DFT results

Crystal	Symmetry	Case	Theory	Remark	Result	measured
rocksalt EuTe	No. 225	-	PBEsol	-	unit cell dimension a 6.389 angstrom	a = 6.598 Å
CeNi2Al3	P6/mmm	-	revPBE+D3	-	Ce spin moment 0.00 μ_B	-
Na2IrO3	No. 12	-	MS2	-	net spin moment 0.17 μB per atom	-
Na2Ti2As2O	No. 139	-	vdW-DF3-opt2	-	net spin moment 0.03 μB per atom	-
K2Te	No. 225	cell and ions relaxed in r2SCAN+rVV10	CAM-B3LYP	-	computed energy gap 5.49 eV	-
AgBiP2Se6	R-3	-	r2SCAN+rVV10	-	computed minimum direct band gap 1.67 eV	smallest direct gap 1.67 eV (20 K, micro-thermoreflectance)
BN	F-43m	-	r2SCANh	-	ε_s 6.8	static permittivity 7.1 (zincblende)
InSb	-	-	optB88-vdW	without LO-TO splitting	maximum zone-center phonon frequency (no LO-TO splitting) 166 cm⁻¹	highest zone-centre phonon 184.8 cm⁻¹
V2CAs	P63/mmc	-	PBE	-	formation energy from the elements -0.55 eV per atom	-
EuIrGe3	No. 107	-	BLYP	-	isotropic shear modulus 31.9 GPa; tensile modulus (isotropic) 83.7 GPa; Poisson coefficient ν in the isotropic approximation 0.310; elastic modulus C11 128 GPa; elastic modulus C12 37.8 GPa; elastic modulus C13 50.9 GPa	-
USi3	No. 221	-	LAK	-	U spin moment 1.37 μ_B	-
MnPd	No. 221	-	revPBE	in its own antiferromagnetic order	net spin moment 0.00 μB per atom	-
argyrodite-type Ag7AsS6	-	-	OFR2	-	average volume per atom 20.1 Å³/atom	volume 20.52 Å³/atom (diffraction)
rock-salt BaSe	Fm-3m	-	vdW-DF2	-	computed energy gap 2.05 eV	band gap 3.58 eV
rocksalt EuSe	-	-	PBE	the same as without the splitting, since it is a metal in PBE	highest vibrational frequency at Γ including longitudinal-transverse optical splitting 133 cm⁻¹	zone-centre LO phonon 176 cm⁻¹ (cubic, 4.2 K, Raman scattering)
C54 TiSi2	No. 70	-	r2SCANh	-	average volume per atom 13.8 Å³/atom	volume 14.14 Å³/atom (diffraction)
K2Hg3Sn2S8	No. 41	-	PBE0	-	unit cell dimension a 19.882 angstrom; b 9.970 angstrom; c-axis lattice parameter 8.798 angstrom	a = 19.563, b = 9.853, c = 8.467 Å (293 K, diffraction, on the paper's own axes)
Ba4Ga4SnSe12	No. 114	-	r2SCAN+D4	-	average volume per atom 29.0 Å³/atom	volume 28.69 Å³/atom (153 K, diffraction)
rocksalt LaSb	No. 225	-	RPBE	-	average volume per atom 36.1 Å³/atom	volume 34.35 Å³/atom (diffraction)
Al	-	-	vdW-DF3-opt2	-	elastic modulus C33 111 GPa; elastic modulus C44 30.4 GPa; elastic modulus C66 30.4 GPa	C44 28.34 GPa (single crystal, 298 K)
RbSc(SeO3)2	No. 186	-	vdW-DF3-opt2	-	unit cell dimension a 5.652 angstrom; c-axis lattice parameter 11.782 angstrom	a = 5.593, c = 12.233 Å (298 K, diffraction)
LiMnPO4	Pnma	-	PBE+D3	D3 may have made this false; of the electrons alone, at long wavelengths	refractive index 1.82; birefringence Δn 0.0509	refractive index 1.663 (at 589 nm, least principal value), size of the birefringence 0.01 (lithiophilite, single crystal, at 589 nm)
cubic GaMo4S8	-	-	HSE06	-	formation energy from the elements -0.89 eV per atom	-
beta-SrCN2	No. 166	-	PBEsol	-	average volume per atom 16.9 Å³/atom	volume 17.12 Å³/atom (293 K, diffraction)
Re2C	No. 194	-	HSE06+D3	-	average volume per atom 11.1 Å³/atom	-
Heusler Ni2MnSn	Fm-3m	-	PBE	-	net spin moment 1.02 μB per atom	saturation moment per atom 1.02 μB
InAs	-	-	rVV10	-	formation energy from the elements -0.20 eV per atom	formation enthalpy -58.6 kJ/mol, or -0.304 eV/atom (298 K)
Pb2VO2(SeO3)2Cl	No. 4	-	HSE06	-	computed minimum direct band gap 2.87 eV	-
D022 NbAl3	-	-	HSE06	-	unit cell dimension a 3.825 angstrom; c-axis lattice parameter 8.594 angstrom	a = 3.832, c = 8.597 Å (D0_22, polycrystal, about 0.9 at.% Ni dissolved, X-ray diffraction)
AuTeI	No. 14	cell and ions relaxed in r2SCAN+rVV10	r2SCAN0	-	computed minimum direct band gap 2.14 eV	optical gap 0.9 eV (approximate value, spectral reflectance)
cubic SrF2	Fm-3m	-	PET-MAD (a learned potential that was trained on r2SCAN), at its own relaxed structure and not DFT's	-	formation energy from the elements -4.27 eV per atom	formation enthalpy -289 kcal/mol (298 K)
RbInS2	No. 15	-	RPBE	-	computed minimum direct band gap 2.09 eV	-